First-principles data

[SCAN+rVV10] TiZrS2Se2 (space group P-3m1): volume per atom = 22 Å³/atom
[r²SCAN] TaW6Al (space group R-3m): volume per atom = 16 Å³/atom
[rev-vdW-DF2] CaGeCl4 (space group C2/m): volume per atom = 27 Å³/atom
[r2SCAN+SOC] Lu8AsP3Sb4 (space group I4/mmm): volume per atom = 25 Å³/atom
[HISS] Ta3W3Mo2 (space group Immm): volume per atom = 16 Å³/atom
[MACE-MPA-0 (machine-learned potential)] molybdenum dioxide (space group C2/m): volume per atom = 13 Å³/atom; vs experiment: MoO2 (P21/c): volume 10.96 Å³/atom (diffraction)
[HSE06+D3] C3H12GaN (space group R3m): volume per atom = 9 Å³/atom; vs experiment: volume 9.78 Å³/atom (150 K, diffraction)
[AM05] strontium titanate (space group Amm2): volume per atom = 12 Å³/atom; vs experiment: SrTiO3 (Pm-3m): volume 11.91 Å³/atom (diffraction)
[PET-OMat-S (machine-learned potential)] Ba5SrTi4O14 (space group Amm2): volume per atom = 14 Å³/atom
[r²SCAN] Mg2HgZn2Se5 (space group I-4m2): volume per atom = 25 Å³/atom
[r²SCAN] Au4Li4Ge (space group I4/mmm): volume per atom = 16 Å³/atom
[GGA-PBEsol] Co2AuAl4 (space group Imm2): volume per atom = 13 Å³/atom
[HSE12] CuTa2Sb3 (space group P-4m2): volume per atom = 19 Å³/atom
[r²SCAN] In2PAs (space group Pm), (001) biaxial strain, ε = +0.8%: volume per atom = 27 Å³/atom
[MACE-MPA-0 (machine-learned potential)] K2MoF6 (space group P-3m1): volume per atom = 17 Å³/atom
[r²SCAN] LiO8 (space group Cm): volume per atom = 10 Å³/atom
[BEEF-vdW] Ni2AgAl5 (space group Imm2): volume per atom = 14 Å³/atom
[TM] CrPt5 (space group P4/mmm): volume per atom = 14 Å³/atom
[DFT-LDA] MgCd (space group P4/mmm): volume per atom = 20 Å³/atom; vs experiment: MgCd (Pmma): volume 21.31 Å³/atom (diffraction)
[MACE-MPA-0 (machine-learned potential)] cubic palladium diselenide, at 6 GPa: volume per atom = 19 Å³/atom; vs experiment: PdSe2 (Pbca) at ambient pressure: volume 21.20 Å³/atom (diffraction)
[GGA-PBEsol] cubic perovskite potassium manganese chloride, (111) biaxial strain, ε = -2%: volume per atom = 23 Å³/atom
[MEAM (force field)] silicon carbide (space group P-4m2), (001) biaxial strain, ε = -1%: volume per atom = 10 Å³/atom; vs experiment: unstrained SiC (R3m): volume 10.33 Å³/atom (diffraction)
[GGA-PBEsol] Rh2Co3 (space group I4/mmm): volume per atom = 12 Å³/atom
[r²SCAN] PdIn2F5 (space group P4/mmm), (001) biaxial strain, ε = +1%: volume per atom = 19 Å³/atom